{"formula": "CrRb₂F₆", "sg": "#139", "xc": "r2SCAN meta-GGA", "remark": "the magnetic order is undecided", "maximum on-site magnetic moment [μB]": 1.60, "saturation magnetization [T]": 0.15, "FM stabilisation energy against the most favourable competing order [meV per magnetic atom]": -1}
{"formula": "Mn₂SrF₆(010)", "sg": "#62", "xc": "r2SCAN+U", "specific surface energy [J/m^2]": 0.7}
{"formula": "Co2P3O10", "sg": "P-1", "xc": "r2SCAN+U+rVV10", "E_f [eV per atom]": -2.0}
{"formula": "Pt3PbSnSe2", "sg": "R-3m", "case": "no spin", "xc": "r2SCAN+rVV10", "theoretical density [g/cm³]": 12.13, "cohesion energy [eV per atom]": 4.64, "DOS at the Fermi level [per eV per atom]": 0.401}
{"formula": "ScSbTe", "sg": "#62", "xc": "r2SCAN+rVV10", "calculated band gap E_g [eV]": 0.1}
{"formula": "FeCuO₃", "sg": "#148", "xc": "r2SCAN+U", "theoretical density [g/cm³]": 5.69, "ΔE vs. competing phases [meV/atom]": 79}
{"formula": "tetragonal WSi₂", "xc": "derived from r2SCAN and from the RPA on formation and cohesion (on r2SCAN's orbitals)", "absolute deviation of the functional's formation energy E_f from the RPA value [eV per atom]": 0.022}
{"formula": "K₂GeOS₂", "sg": "#14", "xc": "HSE06 hybrid DFT", "calculated smallest direct band-gap energy E_g,dir [eV]": 3.80, "calculated energy gap including spin-orbit interaction [eV]": 3.80}
{"formula": "B1 TaC", "xc": "r2SCAN meta-GGA", "calculated band gap E_g [eV]": 0.0}
{"formula": "GaAsSe₃", "sg": "#36", "xc": "HSE06 hybrid DFT", "calculated smallest direct band-gap energy E_g,dir [eV]": 1.70}
{"formula": "Nb2V2CoNi", "sg": "Amm2", "xc": "r2SCAN meta-GGA", "magnetization M [μB per atom]": 0.0}
{"formula": "AlBaNaH₆", "sg": "#216", "xc": "r2SCAN meta-GGA", "remark": "the crystal is unstable", "energy cost of H₂ loss [eV per molecule]": 0.41}
{"formula": "cubic TiS₂", "xc": "r2SCAN meta-GGA", "bulk modulus B_0 [GPa]": 54, "expt.": "TiS2 (P-3m1): bulk modulus = 45.9 GPa (by x-ray diffraction under pressure)"}
{"formula": "Zr5Mo", "sg": "C2/m", "xc": "r2SCAN meta-GGA", "bulk modulus B_0 [GPa]": 98}
{"formula": "Al₂CaGe₂", "sg": "#164", "xc": "r2SCAN meta-GGA", "theoretical density [g/cm³]": 3.69, "cohesion energy [eV per atom]": 3.89, "DOS at the Fermi level [per eV per atom]": 0.054}
{"formula": "BaTe₃", "sg": "#113", "xc": "diffusion Monte Carlo on cohesion (with LDA's fixed nodes)", "diffusion Monte Carlo cohesive energy [eV per atom]": 3.37}